Simulation summary

vdW-DF-C09 predicts that a (100)-oriented WFePt₂ surface in I4/mmm (t_film = 5.7 Å) has a WF of 4.87 eV.

r2SCAN meta-GGA gives ZrInSeS in R3m a cell parameter a of 3.658 angstrom, a c-axis length of 25.52 angstrom, a theoretical density of 5.342 g/cm³, a mean NN distance of 2.793 angstrom and a minimum distance between any two atoms of 2.588 angstrom.

r2SCAN meta-GGA predicts that the Sr_Ca defect in Ca₃Ag₈ in Im-3m (8.33% Sr-doped) has a cell parameter a of 9.949 angstrom, an average bond length at the dopant site (12 nearest neighbors) of 3.410 angstrom and a relative variation of the volume per atom of 1.009 %.

HSE06+D3(BJ) predicts that a 2D sheet of ErSCl in Pmmn (layer count 1) has a computed VBM–CBM gap of 3.64 eV.

r2SCAN meta-GGA predicts that the (001) surface of rock-salt AgF in Fm-3m (9.8 Å film) has an ionization potential of 6.40 eV.

DFT (PBEsol) gives the Va_Cd⁰ defect in CdZn₂STe₂ in P3m1 (24-atom supercell, referenced to the pure elements) a formation energy E_f of 2.81 eV.

DFT (PBEsol) gives the Va_Lu⁰ defect in monoclinic KLuW₂O₈ (48-atom supercell, referenced to the pure elements) a formation energy E_f of 14.76 eV.

PBEsol+DMFT predicts that the Se_Br defect in HfVBr₆ in P-31m (1 in every 18 substituted) has a max. long-lived d moment (PM state) of 2.950 μ_B and a max. instantaneous d moment of 3.078 μ_B.

r2SCAN+D3(BJ) predicts that MoV3S8 in P1 has a DOS near EF (about ±0.4 eV) of 0.301 states/eV per atom, a spin polarisation in the vicinity of the Fermi level of -24.26 % and a largest on-site spin moment of 1.066 μ_B.

DFT (PBEsol) gives a (010)-oriented Rb₂H₂Te surface in C2/c (t_film = 8.9 Å) an electron affinity of 1.43 eV.

MS-B86bl gives a (100)-oriented ordered PtGe₀.₅Sn₀.₅ surface in Pmmn (t_film = 4.0 Å) (remark: doubtful: it includes the strain energy of another functional's geometry) a γ_surf of 0.82 J m-2.

r2SCAN meta-GGA gives a (100)-oriented In₃P₂As surface in Pmn2₁ (t_film = 8.4 Å) a γ_surf of 0.65 J m-2.

mBEEF gives the Tl_Al defect (4-fold site) in La₂Pd₄ZnAl₃ in C222 (1 in every 9 substituted) a DOS near EF (about ±0.4 eV) of 0.640 states/eV per atom.

optB86b-vdW predicts that a slab cut parallel to the (111) plane of ordered W₀.₅Mo₀.₅ (film thickness ~7 Å) has a WF of 4.44 eV.

HSE06 hybrid DFT gives Bi substituting for Sb in YZrSb in I4/mmm (1 in 10) a DOS near EF (about ±0.4 eV) of 0.800 states/eV per atom.

HSE06 hybrid DFT predicts that Ga₂Al₉InP₆Sb₆ in P1 (close dopant pair) (remark: doubtful: the reference from which the result counts may be unsound) has a defect–defect interaction energy (negative if attractive) of 0.036 eV.

SevenNet-l3i5 (machine-learned potential) gives tetragonal MoB an atomic volume of 10.5 Å^3/atom. Experimentally, it has a volume of 10.23 Å³/atom (diffraction).

rev-vdW-DF2 predicts that a (001)-oriented Mg₈AuAl₂ surface in Immm (t_film = 7.1 Å) has a computed VBM–CBM gap of 0.00 eV.

HSE06 hybrid DFT gives the (110) surface of RuPdZnGa in F-43m (8.5 Å film) a WF of 4.64 eV.

DFT-LDA predicts that Al₃Se₄ in C2/m has a DOS near EF (about ±0.4 eV) of 0.188 states/eV per atom.

DSH gives the Va_O⁰ defect (site 2 of 3) in HfTiSi₂O₈ in C222 (calculated in a cell of 48 atoms) a computed max. energy gap near EF of 3.601 eV and a computed E_LUMO − E_HOMO of 3.601 eV.

DFT (PBEsol) gives a slab cut parallel to the (100) plane of W₂RuNi (thickness ≈ 8 Å, indexed as {110} in the underlying tetragonal cell, Ir substituted for the outermost Ni) a WF of 4.94 eV.

mBEEF gives NbAu2 in P6/mmm a DOS near EF (about ±0.4 eV) of 0.342 states/eV per atom.

r2SCAN meta-GGA gives a (010)-oriented NbRh surface in P2₁/m (t_film = 9.1 Å) a γ_surf of 2.44 J m-2.